WLa<sub>2</sub>O<sub>6</sub> in P321, No. 150
functional: r2SCAN+U
mean atomic volume: 14.8 Å3/atom
expt.: WLa2O6 (Pmn21): volume 15.04 Å³/atom (298 K, diffraction)

Ga<sub>2</sub>Ni<sub>3</sub>Zr in P6<sub>3</sub>/mmc, No. 194
functional: r2SCAN
density ρ: 8.30 g/cm3
formation energy ΔE<sub>cp</sub> relative to the most competing phases: 1 meV atom⁻¹
cohesive energy per atom: 4.76 eV/atom
total DOS at the Fermi energy: 0.52 per eV per atom